DFT results

When scandium aluminum gallium oxide (Sc2AlGaO6) (Cm, monoclinic) (+2.4% (010) biaxial strain, out-of-plane dimension fixed) is calculated with optB88-vdW (remark: doubtful), the hole mass (harmonic mean over directions) is 4.195 m_e.

We ran GGA-PBE on barium zirconium vanadium sulfide (Ba2ZrVS6) (P-3m1, trigonal) (biaxially strained by +1.5% in the (11-20) plane) and found that its volume is 24.7 Å³ per atom.

When InSc3AlN5 (R3m) is calculated with MACE-MPA-0 (machine-learned potential) (remark: without LO-TO splitting), the highest zone-center phonon is 647 cm⁻¹.

When GaAlPAs (P3m1, trigonal) (biaxially strained by +0.5% in the (0001) plane) is calculated with GGA-PBEsol (remark: doubtful), the static dielectric constant is 12.6.

When MgSc2GeO6 (P21/c, monoclinic) is calculated with r²SCAN, the shortest distance from O to its first shell of neighbours is 1.860 Å and the longest distance from O to its first shell of neighbours is 2.310 Å.

When TaW3 intermetallic (Ama2, orthorhombic) is calculated with r²SCAN+SOC (remark: doubtful: it includes the strain energy of another functional's geometry), the formation energy is 0.06 eV per atom.

We ran HSE06@PBE on KSbF6 (P42/mcm) (at 10 GPa) and found that its computed band gap is 7.83 eV.

When Ni4SiGe3 (Pm, monoclinic) (biaxially strained by +2.4% in the (010) plane) is calculated with GGA-PBE, the volume is 13.5 Å³ per atom.

We ran LDA on LiPbAlBi2 intermetallic (Pmmm, orthorhombic) (biaxially strained by +3.6% in the (001) plane) and found that its longest distance from Pb to its first shell of neighbours is 3.556 Å and its strain normal to the (001) plane is -3.480 %.

When indium aluminum antimonide (InAlSb2) (P-4m2, tetragonal) is calculated with r²SCAN, the volume is 32.2 Å³ per atom.

When lutetium scandate (P2/m, monoclinic) is calculated with SevenNet-0 (machine-learned potential) (remark: without LO-TO splitting), the highest zone-center phonon is 607 cm⁻¹.

When a 2D sheet of Zr4SSeTe6 is calculated with LDA, the density of states within about 0.2 eV of the Fermi level is 0.253 states/eV per atom.

We ran PET-OMAD-S (machine-learned potential) on CaTl2Sn intermetallic (P4/mmm, tetragonal) and found that its volume is 26.5 Å³ per atom.

We ran MACE-MPA-0 (machine-learned potential) on TiCoPtRu intermetallic (Pmmm, orthorhombic) and found that its lowest optical phonon at the zone centre (negative if imaginary) is 110.0 cm⁻¹.

We ran GGA-PBE on InGaN2 (R3m) and found that its density is 6.343 g/cm³, its mean distance to the nearest neighbour is 2.017 Å, its lattice constant a is 3.394 Å, its lattice constant c is 16.73 Å and its mean distance from the Ga site to its first shell of neighbours is 1.942 Å.

When SrTiO3 (Amm2) is calculated with GW (G0W0@PBE), the computed band gap is 3.41 eV. Measurements on SrTiO3 (perovskite) find a band gap of 3.2 eV (indirect, approximate).

We ran PBE+D3(BJ) on VSn2Se6 (P-3m1) (+1.12% shear strain between [1-100] and [0001]) and found that its magnetic moment is 0.13 μB per atom.

When a 2D sheet of ScBiSb2Se6 is calculated with HSE, the computed band gap is 1.36 eV.

We ran GFN1-xTB (tight binding) on cobalt nickel silicide (CoNiSi2) (Pmn21, orthorhombic) (biaxially strained by +1% in the (001) plane) and found that its energy relative to the unstrained cell is 1.985 meV/atom and its mean in-plane stress, positive in tension is 1.937 GPa.

We ran PBE+D3 on BaTl2 (P6/mmm) and found that its formation energy is -0.39 eV per atom.

When CaCl2 (Fm-3m) is calculated with GGA-PBE, the electron effective mass is 0.85 electron masses.

When Cd2ZnS2Se (Imm2, orthorhombic) is calculated with TASK, the electron effective mass is 0.19 electron masses.

We ran PET-MAD-S 1.6 (machine-learned potential) on GeSi3 (R3m, rhombohedral) and found that its volume is 20.8 Å³ per atom.

We ran GGA-PBEsol on tungsten phosphide (P-6m2, hexagonal) (in the unit cell of NbP) (remark: without LO-TO splitting) and found that its highest zone-center phonon is 351 cm⁻¹.

When Ni3CdGe4O8 (Pm, monoclinic) is calculated with PW91 (remark: not the ground state), the density of states within about 0.4 eV of the Fermi level is 0.313 states/eV per atom, the spin polarisation near the Fermi level is -72.19 % and the largest spin moment on one atom is 1.593 μB.

We ran rev-vdW-DF2 on tin cadmium oxide (SnCdO2) (Aem2, orthorhombic) (in the unit cell of SnGeO2) and found that its mean distance to the nearest neighbour is 2.219 Å and its mean distance from the Cd site to its 2 nearest neighbours is 2.287 Å.

We ran PBE+D3(BJ) on GaAlNP (Pmm2, orthorhombic) (remark: doubtful) and found that its density of states within about 0.2 eV of the Fermi level is 0.035 states/eV per atom.

We ran GGA-PBE on strontium scandium niobium oxide (Sr2ScNbO6) (Pmm2, orthorhombic) and found that its computed smallest direct gap is 1.619 eV.

We ran PBEsol0 on cadmium zinc sulfide (CdZn3S4) (P3m1, trigonal) (+0.8% uniaxial deformation along [0001]) and found that its computed band gap is 3.13 eV. Measurements on Cd0.25Zn0.75S (alloy, P63mc) find a band gap of 3.2 eV (film, optical absorption).

When PdPtGeSi (Pm, monoclinic) is calculated with GGA-PBE, the volume is 16.0 Å³ per atom.

When beta-Si3N4 (P63/m) (started as P63) is calculated with PET-OMAD-S (machine-learned potential), the volume is 10.5 Å³ per atom. In experiments on Si3N4 (P63/m), the volume is 10.40 Å³/atom (295 K, diffraction).

When barium zirconium tin oxide (Ba2ZrSnO6) (P4/mmm, tetragonal) is calculated with GGA-PBEsol, the volume is 14.3 Å³ per atom.